Within LDA, CsAgSn2O3 (C2) is found to have a calculated smallest direct gap of 1.239 eV.

Mo2Ge (I4/mcm) was studied in r2SCAN-L, where its calculated band gap equals 0.00 eV.

Within optB88-vdW, Mg3TaN3 (Cmcm) (+2% biaxial strain in the (100) plane, other dimensions held) is found to have a calculated band gap of 0.15 eV.

Within r²SCAN, LiCuGa2SeS3 (Cm) is found to have a mean electron effective mass of 0.22 electron masses.

Cu3AlS4 (I-42m) was studied in r²SCAN, where its formation energy equals -0.65 eV per atom.

BeLiVO4 (I-4) (+2.25% biaxial strain in the (100) plane) was studied in GGA-PBEsol, where its energy relative to the unstrained cell equals 4.101 meV/atom and its mean in-plane stress, positive in tension equals 2.601 GPa.

Within HSE, SrPdAg4 (P-6m2) (-3% biaxial (10-10) strain at constant perpendicular cell length) is found to have a calculated band gap of 0.00 eV.

Within rVV10, galena (PbS) (applied [110]–[001] shear of +1.5%) (remark: without LO-TO splitting) is found to have a highest zone-center phonon frequency of 67 cm⁻¹. When unstrained PbS (Fm-3m) is measured, the highest zone-centre phonon is 65 cm⁻¹ (at 300 K).

KGaSe2 (I-42d) was studied in GGA-PBEsol, where its volume equals 28.3 Å³ per atom.

Within HSE, GeS2 (I-42d) ((001)-plane biaxial strain: -1.5%) is found to have a calculated band gap of 3.75 eV. Measurements on unstrained GeS2 (phase not stated) find a band gap of 3.4 eV.

RuCo2Ga (Fm-3m) was studied in HISS, where its lowest optical phonon at the zone centre (negative if imaginary) equals 150.8 cm⁻¹.

Mg2SiO4 (P-3m1) ((0001)-plane biaxial strain: +1%) was studied in r²SCAN, where its volume equals 10.6 Å³ per atom. In experiments on unstrained Mg2SiO4 (Pnma), the volume is 10.37 Å³/atom (diffraction).

Bi2O2Se (I4/mmm) (applied [100]–[001] shear of +3.6%) was studied in GGA-PBEsol, where its energy relative to the unstrained cell equals 1.482 meV/atom and its shear stress equals 0.738 GPa.

Within r2SCAN+rVV10, Nb5Fe (P4/mmm) ((001)-plane biaxial strain: -0.8%) is found to have a volume of 16.7 Å³ per atom.

AgPt2Ga (I4/mmm) was studied in HISS, where its density of states within about 0.2 eV of the Fermi level equals 0.200 states/eV per atom and its mean Fermi velocity equals 12.84 10⁵ m/s.

Within HSE, Ag4CuAu3Sb4 (I-42m) is found to have a volume of 20.8 Å³ per atom.

RbLiZn3O4 (Cm) was studied in GGA-PBEsol, where its lowest optical phonon at the zone centre (negative if imaginary) equals 92.10 cm⁻¹, its mean electronic relative permittivity equals 4.168 and its long-wavelength refractive index (mean over directions) equals 2.042.

Within BEEF-vdW, Mo2PtAg (Pmm2) is found to have a density of states within about 0.2 eV of the Fermi level of 0.623 states/eV per atom and a mean Fermi velocity of 3.839 10⁵ m/s.

Within GGA-PBEsol, B11 TiAg (P4/nmm) (+0.8% uniaxial strain along [110]) (remark: without LO-TO splitting) is found to have a highest zone-center phonon frequency of 301 cm⁻¹.

Within HSE12, Al3NPAs (P3m1) (+1% biaxial (11-20) strain at constant perpendicular cell length) is found to have a calculated smallest direct gap of 0.381 eV, an energy relative to the unstrained cell of 2.988 meV/atom and a mean in-plane stress, positive in tension of 2.670 GPa.

Pt3Pd3Ag3InGa2 (Cmm2) was studied in PET-MAD-S 1.6 (machine-learned potential), where its shear modulus (Hill average) equals 45.21 GPa, its Young's modulus (Hill average) equals 122.0 GPa, its highest zone-centre vibration of the computed cell equals 207.0 cm⁻¹, its energy of mixing from PtPdAgGa and PtPdAgIn in the P4mm structure equals 19.32 meV/atom, its Poisson's ratio (Hill average) equals 0.348 and its longitudinal speed of sound in a polycrystal equals 3.880 km/s.

Mo2Si (P-3m1) was studied in PBEsol+DMFT, where its largest lasting moment of a d shell in the paramagnet equals 0.036 μB, its largest instantaneous moment of a d shell equals 1.723 μB and its mass enhancement of the quasiparticles equals 1.096.

Within MACE-MPA-0 (machine-learned potential), NaTaO2 (P63/mmc) is found to have a formation energy of -2.24 eV per atom.

HgZnSn2Sb4 (I-4) (applied [110]–[001] shear of +4.5%) was studied in PET-OMat-S (machine-learned potential), where its lowest optical phonon at the zone centre (negative if imaginary) equals 29.55 cm⁻¹.

MgIn2Se3S (P1) was studied in GGA-PBEsol, where its longitudinal speed of sound in a polycrystal equals 3.268 km/s, its transverse speed of sound in a polycrystal equals 1.815 km/s and its elastic Debye temperature equals 200.3 K.

Within HISS, NaLiSe2 (P-6m2) is found to have a lowest optical phonon at the zone centre (negative if imaginary) of -49.07 cm⁻¹.

Sc2InAlN4 (R3m) was studied in PET-OMat-S (machine-learned potential), where its bulk modulus equals 193 GPa.

LuSc3N4 (P-6m2) was studied in MS2, where its mean electron effective mass equals 0.35 electron masses.

MgCdTe2 (P-4m2) (+3% biaxial (001) strain at constant perpendicular cell length) was studied in PET-MAD-S 1.6 (machine-learned potential), where its energy relative to the unstrained cell equals 14.01 meV/atom and its mean in-plane stress, positive in tension equals 2.082 GPa.

Within r²SCAN, Ca2ZrO4 (Pbam) is found to have a hole mass (harmonic mean over directions) of 1.747 m_e.

BaZn2Si2 (P-3m1) was studied in GGA-PBEsol, where its density of states within about 0.2 eV of the Fermi level equals 0.604 states/eV per atom, its Drude plasma energy (mean over directions) equals 4.668 eV, its Drude plasma energy (in the basal plane) equals 4.856 eV, its Drude plasma energy (along c) equals 4.267 eV, its resistivity times mean free path, ρλ (mean over directions) equals 12.95 10⁻¹⁶ Ω m² and its resistivity times mean free path, ρλ (in the basal plane) equals 12.15 10⁻¹⁶ Ω m².

Within MACE-MPA-0+D3(BJ) (machine-learned potential), Cs2SrMg2S4 (C2/m) ((001)-plane biaxial strain: -0.8%) is found to have an energy relative to the unstrained cell of 0.707 meV/atom and a mean in-plane stress, positive in tension of -0.495 GPa.